[r2SCAN] AuHg2 (I4/mcm, #140): volume = 22.5 A^3/atom
[r2SCAN] M-Nb2O5: volume = 14.2 A^3/atom; vs measured: volume 14.29 Å³/atom (diffraction)
[r²SCAN+rVV10] ZrTiNb3In (P4mm, #99): volume = 19.1 A^3/atom
[r2SCAN] SmHfZr4GeNbO16 (P2221, #17): volume = 11.5 A^3/atom